DFT results

* TaMoC2 (Pmm2, No. 25): GGA-PBEsol mass per unit volume 11.63 g/cm³, nearest-neighbor distance averaged over all atoms 2.202 angstrom, a-axis lattice constant 2.840 angstrom, unit-cell parameter b 2.961 angstrom, lattice constant c 5.111 angstrom, average of the 6 shortest interatomic distances from the Ta site 2.240 angstrom
* AuInNF (R3m, No. 160): TPSS DOS within ~0.2 eV of EF 0.333 states/eV per atom, mean Fermi speed 1.858 10⁵ m/s
* 2H-SiC (P63mc): GW (G0W0@PBE) computed band gap Eg 3.17 eV [expt.: band gap 3.33 eV (2H, indirect, exciton gap)]
* SrPbZrTiO6 (P4mm, No. 99), +1.5% axial strain in the [001] direction: GGA-PBEsol average lateral strain -0.408 %
* CdPtH6 (R-3, No. 148), at 6 gigapascals: r²SCAN computed band gap Eg 1.68 eV
* L21 TmAg2In: r²SCAN+rVV10 formation energy per atom -0.31 eV per atom
* B1 ZrN, +2.4% biaxial strain in (001), no Poisson relaxation: WC DOS within ~0.2 eV of EF 0.344 states/eV per atom, mean Fermi speed 9.852 10⁵ m/s, strain energy per atom 27.72 meV atom⁻¹, direction-averaged in-plane stress σip (positive for tension) 14.05 GPa
* SrZn2Sb2 (P-3m1): r²SCAN formation energy per atom -0.60 eV per atom
* Nb2O5 (Pmmn): PBE0+D3(BJ) computed direct band gap 5.144 eV [expt.: Nb2O5 (orthorhombic T-phase, Pbam): band gap 3.42 eV (powder, UV-vis spectroscopy)]
* CrS2 (Fd-3m, No. 227), starting from the R-3m structure: r²SCAN total magnetic moment per atom 0.70 μ_B/atom
* rhombohedral FeF3 (R-3c), +2.25% shear strain between [11-20] and [1-100]: GGA-PBEsol total magnetic moment per atom 0.00 μ_B/atom
* InGaAs2 (R3m), on the lattice of InGaP2: GGA-PBEsol lowest Γ-point phonon frequency excluding acoustic modes (imaginary reported as negative) 30.81 cm^-1